Simulation summary

When Heusler Ni2MnSn(1 1 0) (8.4-Å-thick slab) is calculated with DFT-PBEsol, the net moment is 1.1 μB/atom. Experiment gives H4FeO2Cl2 (C2/m) a saturation moment per atom of 0.4722 μB (in a saturating field, 4 K, static-field magnetization). We ran DFT-r2SCAN on rokühnite (H4FeO2Cl2) (remark: doubtful: it relaxed to a cell whose proportions differ from the given one's by over 8%) and found that its net moment is 0.4 μB/atom. Experimentally, MnAlGe (P4/nmm) has a saturation moment per atom of 0.567 μB (Cu2Sb type, spontaneous moment). When Cu2Sb-type manganese aluminum germanide [P4/nmm] is calculated with DFT-PBEsol, the net moment is 0.6 μB/atom. When TiWNi2 [P4/mmm] is calculated with DFT-PBE, the net moment is 0.0 μB/atom. When cubic Mo4GaS8 is calculated with HSE03, the net moment is 0.1 μB/atom. When an atomically thin sheet of MoPtS3Se [Pm] (1L) is calculated with rVV10, the net moment is 0.0 μB/atom. When ilmenite nickel(II) titanate(0001) (13.6-Å-thick slab) is calculated with DFT-PBEsol, the net moment is 0.4 μB/atom. We ran rev-vdW-DF2 on an atomically thin sheet of Fe2AsCl [P4mm] (number of layers: 2) and found that its net moment is 1.2 μB/atom. When CdMnSe2 [R3m] is calculated with DFT-PBE, the net moment is 1.2 μB/atom. We ran DFT-PBE on Ni3Pd(1 0 0) [Pmmn] (4.2-Å-thick slab) and found that its net moment is 0.6 μB/atom. When a (110) film of Ni (about 9 Å thick, with Pd for the outermost Ni) is calculated with DFT-PBEsol, the net moment is 0.6 μB/atom. When a (101)-oriented film of NiFe (t ≈ 8 Å, outermost Fe atoms replaced with Ru) is calculated with DFT-PBE, the net moment is 1.1 μB/atom. When the (101) surface of PaBr4 [I41/amd] (11.8 Å film) is calculated with DFT-r2SCAN, the net moment is 0.2 μB/atom. When CoAl2(11-20) [P-3m1] (6.9-Å-thick slab) is calculated with DFT-r2SCAN, the net moment is 0.4 μB/atom. We ran DFT-PBE on NiAlO3 [R-3] and found that its net moment is 0.2 μB/atom. We ran DFT-r2SCAN on FePd2Pt [Fmmm] and found that its net moment is 1.1 μB/atom.